{"formula": "indium aluminum antimonide (In3Al4Sb7)", "sg": "R3m, no. 160", "xc": "GGA-PBEsol", "transverse elastic wave velocity in the polycrystal [km/s]": 2.257, "elastic Debye temperature θD [K]": 237.3}
{"formula": "francium rubidium silver telluride (FrRbAg2Te2)", "sg": "P-3m1, no. 164", "xc": "PET-MAD-S 1.6+D3(BJ) (machine-learned potential)", "G_VRH [GPa]": 14.52, "Young's modulus (Voigt–Reuss–Hill average) [GPa]": 36.40, "elastic constant C11 [GPa]": 61.97, "elastic constant C12 [GPa]": 30.54, "elastic constant C13 [GPa]": 5.49, "elastic constant C33 [GPa]": 34.49}
{"formula": "Hf2CO", "sg": "P4/mmm", "xc": "MACE-MPA-0 (machine-learned potential)", "lowest zone-center optical phonon frequency (negative if imaginary) [1/cm]": 116.8}
{"formula": "vanadium tin oxide (VSnO4)", "sg": "Cmmm, no. 65", "xc": "PBEsol+DMFT", "theoretical Eg [eV]": 0.46}
{"formula": "BiCdF8Sb", "sg": "Cm, no. 8", "case": "lattice fixed to that of MgBiSbF8", "xc": "r2SCAN+D3(BJ)", "⟨dNN⟩ [Å]": 2.100, "Cd-site bond length averaged over the 6 nearest neighbours [Å]": 2.191}
{"formula": "LaNiGe", "sg": "I41md", "xc": "GGA-PBEsol", "mean atomic volume [Å3/atom]": 20.4}
{"formula": "silver gallium tin sulfide (AgGaSnS4)", "sg": "I-4, no. 82", "xc": "r2SCAN+SOC", "mean atomic volume [Å3/atom]": 24.3}
{"formula": "C2CoN2SSe", "sg": "Cm, no. 8", "xc": "rVV10", "remark": "doubtful", "lowest zone-center optical phonon frequency (negative if imaginary) [1/cm]": 13.37}
{"formula": "rocksalt CdO", "case": "biaxial ε∥ = +1.6%, (001) plane", "xc": "PET-OMAD-S (machine-learned potential)", "remark": "without LO-TO splitting", "highest-frequency Γ mode without LO–TO splitting [1/cm]": 305, "experiment": "unstrained CdO (rocksalt, Fm-3m): highest zone-centre phonon 262 cm⁻¹ (infrared measurements)"}
{"formula": "1T-S2Ta", "case": "+3.6% axial strain along [11-20] at fixed cross-section", "xc": "r²SCAN", "D(E) averaged from about 0.2 eV below to about 0.2 eV above EF [states/eV per atom]": 0.548, "Fermi-surface average of vF [10⁵ m/s]": 5.076}
{"formula": "GeSn3Te3Se", "sg": "Amm2", "xc": "HSE", "formation enthalpy [eV atom⁻¹]": -0.23}
{"formula": "Al2AsGaIn2P4", "sg": "Imm2, no. 44", "xc": "r2SCAN+D3(BJ)", "remark": "doubtful", "electron effective mass m* [m₀]": 0.38}
{"formula": "CdHgSe2Te2Zn2", "sg": "P2, no. 3", "xc": "r2SCAN+D3(BJ)+SOC", "electron effective mass m* [m₀]": 0.07}
{"formula": "delta-AuSn", "xc": "HISS", "remark": "doubtful: the k-mesh, or the interpolation on it, may be too coarse; without LO-TO splitting", "highest-frequency Γ mode without LO–TO splitting [1/cm]": 159}
{"formula": "intermetallic LiHfRhPb", "sg": "F-43m, no. 216", "xc": "BLYP", "lowest zone-center optical phonon frequency (negative if imaginary) [1/cm]": 112.4, "optical anisotropy Δn (ne − no)": 0.000}
{"formula": "strontium titanium tin oxide (Sr3Ti2SnO9)", "sg": "P-3m1, no. 164", "case": "-2.4% [11-20] uniaxial strain", "xc": "r²SCAN", "remark": "without LO-TO splitting", "highest-frequency Γ mode without LO–TO splitting [1/cm]": 853}